Task: estimate the SOGGA result for the (110) surface of MnP-type IrSi (Pnma) (9.8 Å film).
Answer: E_vac − E_F 4.88 eV
In the lab, IrSi (Pnma) shows a work function of 5.08 eV (photoemission in UHV).